| crystal | space group | system | experiment | theory | remark | result |
|---|---|---|---|---|---|---|
| In2Sb4Se4Te5 | - | 2D slab | - | r2SCAN | doubtful | valence band maximum below the vacuum level 5.30 eV |
| (010) monoclinic Bi2AsS2 surface | C2/m, #12 | 8.1 Å thick | - | HISS | doubtful: the gap is so narrow that the bands may be crossed or inverted | theoretical band gap 0.03 eV |
| tetragonal LaRuNiAs2 | P4/nmm, #129 | - | - | PET-OMat-S (machine-learned potential) | - | ΔH_f -0.84 eV atom⁻¹ |
| (110) monoclinic Sc3Ag2Ga4 surface | C2/m, #12 | 11.8 Å thick | - | HSE06 | - | electronic DOS in a window of about ±0.2 eV centered on the Fermi energy 0.294 states/eV per atom |
| orthorhombic SrNbNO2 | Ima2, #46 | substitutional Ge on the N site (Ge_N), site fraction 1/6 | undoped SrNbNO2 (perovskite, I4/mcm): band gap 1.8 eV (powder, UV-vis diffuse reflectance spectroscopy) | PBEsol | - | theoretical largest spacing between adjacent energy levels near the Fermi level 0.472 eV; theoretical HOMO-LUMO gap 0.000 eV |
| NiSiSe | - | film with its surfaces parallel to the (100) planes, ~8 Å thick, outermost Se replaced by Te | - | PBEsol | doubtful | vacuum work function 4.56 eV |
| β-NaFeO2-type magnesium silicon nitride | - | substitutional Ir on the Si site (Ir_Si), site fraction 1/8 | undoped MgSiN2 (Pna21): band gap 5.6 eV (X-ray emission and absorption) | PBE0 | - | theoretical largest spacing between adjacent energy levels near the Fermi level 2.341 eV; theoretical HOMO-LUMO gap 2.341 eV; total spin moment m_s of the cell 1 Bohr magnetons; maximum spin magnetic moment on a single atom 0.409 Bohr magnetons |
| rhombohedral InGa4N2As3 | R3m, #160 | - | - | PBEsol | - | B_0 81 GPa |
| monoclinic InTeI | C2/m, #12 | neutral In vacancy (V_In), 36-atom cell, chemical potentials of the pure elements | - | HSE06+D3(BJ) | doubtful: it includes the strain energy of another functional's geometry | defect formation energy 3.03 eV |
| (10-10) hexagonal Cu7Zn2 surface | P-62m, #189 | 18.0 Å thick | - | PBEsol | doubtful | electronic DOS in a window of about ±0.2 eV centered on the Fermi energy 0.372 states/eV per atom |
| (100) monoclinic AgCu9 surface | C2/m, #12 | 16.2 Å thick | - | r2SCAN | - | vacuum work function 4.24 eV |
| rhombohedral IrRhNi2Al4 | R-3m, #166 | - | - | r2SCAN | - | a 4.156 Å; lattice parameter c 20.36 Å; density 8.513 g/cc; average nearest-neighbor distance ⟨d_NN⟩ 2.541 Å; minimum interatomic distance 2.537 Å |
| tetragonal ordered Sr0.5Ca0.5Bi3 | P4/mmm, #123 | substitutional Y on the Sr site (Y_Sr), site fraction 1/4 | - | PBEsol | - | energy of substitution 0.32 eV |
| tetragonal HfZr4Zn | P4/mmm, #123 | - | - | PBEsol | - | minimum optical phonon frequency ω_min at the Γ point (imaginary modes negative) 52.55 cm⁻¹ |
| tetragonal WRh2Al | P4/mmm, #123 | - | - | MS-PBEl | - | theoretical band gap 0.00 eV |
| orthorhombic ZrCr5MoP4 | Amm2, #38 | - | - | PBEsol | - | average volume per atom 12.6 A^3/atom |
| (001) tetragonal ScZr8 surface | I4/mmm, #139 | 4.4 Å thick | - | HSE06 | - | vacuum work function 3.75 eV |
| triclinic ordered GaAlTe0.5Se2.5 | P1, #1 | - | - | PBEsol | doubtful | electron effective mass m* 0.26 m₀ |
| tetragonal MgPd2Ga | P4/mmm, #123 | substitutional Zn on the Ga site (Zn_Ga), site fraction 1/8 | - | PBEsol | doubtful: it relaxed to a cell whose proportions differ from the given one's by over 8% | electronic DOS in a window of about ±0.4 eV centered on the Fermi energy 0.385 states/eV per atom |
| rhombohedral PtFeO2 | R-3m, #166 | - | - | r2SCAN | - | theoretical band gap 0.00 eV |
| tetragonal MgIn2Bi | P4/mmm, #123 | substitutional Tl on the In site (Tl_In), site fraction 1/16 | - | HSEsol | - | electronic DOS in a window of about ±0.4 eV centered on the Fermi energy 0.372 states/eV per atom |
| α-nickel molybdate | - | - | ordered moment 1.62 μB (for Ni, 1.5 K, neutron powder diffraction) | PBEsol+SOC | - | maximum spin magnetic moment on a single atom 1.513 Bohr magnetons; magnitude of the largest atomic orbital magnetic moment 0.149 Bohr magnetons |
| triclinic Pd3Ag7 | P-1, #2 | substitutional Zn on the Ag site (Zn_Ag) (site 3 of 4), site fraction 1/21 | - | HSE06 | - | electronic DOS in a window of about ±0.4 eV centered on the Fermi energy 0.224 states/eV per atom |
| BaPt2Zn4 | - | film with its surfaces parallel to the (100) planes, ~8 Å thick, indexed on the ordered crystal's axes | - | PBEsol | - | a 4.065 Å; unit cell dimension b 7.873 Å; average nearest-neighbor distance ⟨d_NN⟩ 2.593 Å; height difference Δz between the highest and lowest atoms 7.680 Å |
| BaPt4Si4 | I4/m | (100) surface, 8.4 Å film | - | optPBE-vdW | - | electronic DOS in a window of about ±0.2 eV centered on the Fermi energy 0.336 states/eV per atom |
| (11-20) rhombohedral Pb3CdS2Se2 surface | R-3m, #166 | 8.3 Å thick | - | HSE06 | - | average nearest-neighbor distance ⟨d_NN⟩ 2.699 Å; film thickness t from the outermost nuclear positions 6.643 Å; minimum interatomic distance 2.527 Å |
| tetragonal Zr5Ag | P4/mmm, #123 | neutral Zr antisite on the Ag site (Zr_Ag), 24-atom simulation cell, Ag-rich chemical potentials | - | PET-MAD-S 1.6 (machine-learned potential) | - | defect formation energy 0.72 eV |
| V11Fe | Immm | (001) surface, 12.4 Å film | - | r2SCAN | - | electronic DOS in a window of about ±0.2 eV centered on the Fermi energy 1.285 states/eV per atom |
| (0001) rhombohedral Nb2Co3Zn2 surface | R-3m, #166 | 19.0 Å thick | - | PBEsol | - | theoretical band gap 0.00 eV |
| stannite-type copper zinc germanium sulfide | - | - | band gap 2.25 eV (stannite, 300 K, direct) | PBEsol | - | theoretical largest spacing between adjacent energy levels near the Fermi level 0.441 eV; theoretical HOMO-LUMO gap 0.441 eV |
| monoclinic ordered Hf0.5Ti0.5S0.5Se1.5 | C2/m, #12 | 2D slab, thickness 1 layer | - | r2SCAN+D3(BJ) | - | conduction band minimum below the vacuum level 5.48 eV |
| V4MoMn5 | P4/mmm | - | - | r2SCAN | - | ΔH_f -0.06 eV atom⁻¹ |